Computed values

PET-OMat-S (machine-learned potential) run on SiC (P3m1, No. 156) (remark: without LO-TO splitting) finished: ω_max(Γ) = 922 1/cm; vs measured: SiC (3C (zinc blende), F-43m): highest zone-centre phonon 797.5 cm⁻¹ (292 K, FTIR reflectance)
r2SCAN+D3(BJ) run on CdI2-type SiS2, (0001) biaxial strain, ε = -1.5% (remark: without LO-TO splitting) finished: ω_max(Γ) = 597 1/cm; vs measured: unstrained SiS2 (bulk chain structure of edge-sharing tetrahedra, Ibam): highest zone-centre phonon 630 cm⁻¹ (Raman)
optB88-vdW run on Ge3Si2 (I41/amd) (remark: without LO-TO splitting) finished: ω_max(Γ) = 448 1/cm
DFT (PBEsol) run on Pb2O3 (P2_1/c, No. 14), uniaxial [100] strain of +3%, laterally clamped (remark: without LO-TO splitting) finished: ω_max(Γ) = 536 1/cm
r2SCAN+D3(BJ) run on vacancy-ordered double perovskite ZrCs2Br6, at the lattice parameters of Rb2ZrBr6 (remark: without LO-TO splitting) finished: ω_max(Γ) = 231 1/cm
PET-OMat-S (machine-learned potential) run on NiHfZrSi3 (Amm2, No. 38) (remark: without LO-TO splitting) finished: ω_max(Γ) = 358 1/cm
DFT (PBEsol) run on GaW2Si3 (P4mm, No. 99) (remark: without LO-TO splitting) finished: ω_max(Γ) = 410 1/cm
DFT (PBEsol) run on Mg2CaS3 (P-3m1, No. 164) (remark: without LO-TO splitting) finished: ω_max(Γ) = 370 1/cm
DFT (PBEsol) run on SnCaTe2 (P4/mmm, No. 123) (remark: without LO-TO splitting) finished: ω_max(Γ) = 172 1/cm
DFT (PBEsol) run on Mg2GeO4 (Fd-3m, No. 227), (001) biaxial strain, ε = -1% (remark: without LO-TO splitting) finished: ω_max(Γ) = 757 1/cm; vs measured: unstrained Mg2GeO4 (Fd-3m): highest zone-centre phonon 777 cm⁻¹ (powder, Raman)
DFT (PBEsol) run on stannite-type SnMnCu2Se4, +2% biaxial strain in (001), no Poisson relaxation (remark: without LO-TO splitting) finished: ω_max(Γ) = 217 1/cm
r2SCAN meta-GGA run on GaCdPdBa (R3m, No. 160), [0001] axis strained uniaxially by -1% (remark: without LO-TO splitting) finished: ω_max(Γ) = 164 1/cm
r2SCAN meta-GGA run on KHCl2 (R-3m, No. 166) (remark: without LO-TO splitting) finished: ω_max(Γ) = 811 1/cm
EAM (force field) run on MoW2Al3 (P2/m, No. 10) (remark: without LO-TO splitting) finished: ω_max(Γ) = 292 1/cm
rVV10 run on Hf3S3SeTe2 (P31m), +1.12% shear strain between [11-20] and [0001] (remark: without LO-TO splitting) finished: ω_max(Γ) = 276 1/cm
HSE06 hybrid DFT run on ScSbSe (I4/mmm), on the lattice of ScAsSe (remark: without LO-TO splitting) finished: ω_max(Γ) = 246 1/cm
r2SCAN meta-GGA run on AlFe4VGe2 (R-3m, No. 166), at the lattice parameters of VFe4AlSi2 (remark: without LO-TO splitting) finished: ω_max(Γ) = 398 1/cm
DFT-LDA run on cubic perovskite BaSiO3 (Pm-3m) (remark: without LO-TO splitting) finished: ω_max(Γ) = 529 1/cm
DFT-LDA run on ordered Si0.5Sn0.5 (P6_3mc, No. 186), (0001) biaxial strain, ε = -0.5% (remark: without LO-TO splitting) finished: ω_max(Γ) = 362 1/cm
r2SCAN meta-GGA run on Cd2ZnSeTe2 (Imm2) (remark: without LO-TO splitting) finished: ω_max(Γ) = 183 1/cm
DFT (PBEsol) run on MgPSe (Pmn2_1, No. 31) (remark: without LO-TO splitting) finished: ω_max(Γ) = 414 1/cm
DFT (PBEsol) run on Cu3MgPd2 (P4/mmm, No. 123) (remark: without LO-TO splitting) finished: ω_max(Γ) = 287 1/cm
SevenNet-l3i5 (machine-learned potential) run on AlIn3ScN5 (R3m, No. 160), [1-100] axis strained uniaxially by +1% (remark: without LO-TO splitting) finished: ω_max(Γ) = 702 1/cm
HSE06 hybrid DFT run on TaN (P-62m), at 8 GPa (remark: without LO-TO splitting) finished: ω_max(Γ) = 742 1/cm
DFT (PBEsol) run on CaC2N2Se2 (C2/c, No. 15), [010] axis strained uniaxially by +3.6% (remark: without LO-TO splitting) finished: ω_max(Γ) = 2021 1/cm
HSE06 hybrid DFT run on Ru2Mn2YLaP4 (C222, No. 21) (remark: without LO-TO splitting) finished: ω_max(Γ) = 466 1/cm
HSE06 hybrid DFT run on HgCu2Br2I2 (P1, No. 1) (remark: without LO-TO splitting) finished: ω_max(Γ) = 147 1/cm
rev-vdW-DF2 run on Hf2S2SeTe (P3m1, No. 156) (remark: without LO-TO splitting) finished: ω_max(Γ) = 309 1/cm
r2SCAN meta-GGA run on Ga3AlN2P2 (P3m1, No. 156) (remark: doubtful: differences from other cells or methods may come from unequal k-meshes, smearings or other settings; without LO-TO splitting) finished: ω_max(Γ) = 650 1/cm
PET-MAD-S 1.6 (machine-learned potential) run on YGaAl2N4 (P-42m) (remark: without LO-TO splitting) finished: ω_max(Γ) = 731 1/cm
vdW-DF-C09 run on LaSeCl (F-43m, No. 216) (remark: without LO-TO splitting) finished: ω_max(Γ) = 185 1/cm
optB88-vdW run on Ti2SSeTe2 (Pm, No. 6) (remark: without LO-TO splitting) finished: ω_max(Γ) = 327 1/cm